Al3PAs2 in Imm2, #44, +2% uniaxial strain parallel to [100]
functional: GW (G0W0 from PBE)
calculated band gap: 2.0 eV

antifluorite dilithium telluride in Fm-3m, #225, +2.25% uniaxial strain parallel to [001]
functional: DFT-PBE
calculated band gap: 2.4 eV

CuAu-ordered GaAlAs2 in P-4m2, +1% biaxial strain in the (001) plane
functional: HSE06@PBE
calculated band gap: 1.4 eV

Ba3WS6 in Fm-3m, at 4.5 GPa
functional: DFT-PBE
calculated band gap: 0.0 eV

LaBiFe2O6 in R3, spins ferromagnetic
functional: HSE03
calculated band gap: 2.1 eV
observed: LaBiFe2O6 (orthorhombic perovskite, Pnma): band gap 2.17 eV (ceramic, UV-Vis-NIR diffuse reflectance)

CdAg2Mg in Fm-3m, #225
functional: vdW-DF-cx
calculated band gap: 0.0 eV

Sn2S2SeTe in P3m1, #156, +2% (0001) biaxial strain
functional: DFT (LDA)
calculated band gap: 0.0 eV

gallium monophosphide in Fm-3m, #225, same cell size and shape as InP
functional: optB88-vdW
calculated band gap: 0.0 eV
observed: GaP (phase not stated): band gap 2.26 eV (indirect, p-type)